First-principles data

[LDA] Ga2Al2SbPAs2 [Fmm2]: calculated band gap = 0.7 eV
[LDA] TiSi3O8 [P3m1], -1.2% uniaxial strain along [1-100]: calculated band gap = 4.2 eV
[rVV10] CuH4VO4 [P-1]: calculated band gap = 0.3 eV
[GW (G0W0 from PBE)] In2GaAlS6 [P-6m2]: calculated band gap = 0.9 eV
[GW (G0W0 from PBE)] 2H-WSSe (remark: doubtful): calculated band gap = 1.1 eV; vs measured: WSSe (P3m1): optical gap = 1.84 eV (film, 1 layer, photoluminescence band centre)
[HSEsol] Ag2PdO2 [Immm], at 8 GPa: calculated band gap = 1.2 eV
[r2SCAN] TaW [Cmmm]: calculated band gap = 0.0 eV
[LDA] WMo2S6 [P3m1], +2% uniaxial strain along [11-20]: calculated band gap = 0.7 eV
[r2SCAN] GeSi3O8 [C2], +1.2% biaxial strain in the (001) plane: calculated band gap = 5.5 eV
[TPSS] Pb6S5Se [C2/m], at 1 GPa: calculated band gap = 0.4 eV
[r2SCAN] RbNbS3 [Amm2]: calculated band gap = 0.2 eV
[PBEsol] CaSnO3 [Pm-3m], on the lattice of SrSnO3: calculated band gap = 1.3 eV; vs measured: unstrained CaSnO3 (perovskite, Pnma): optical gap = 4.44 eV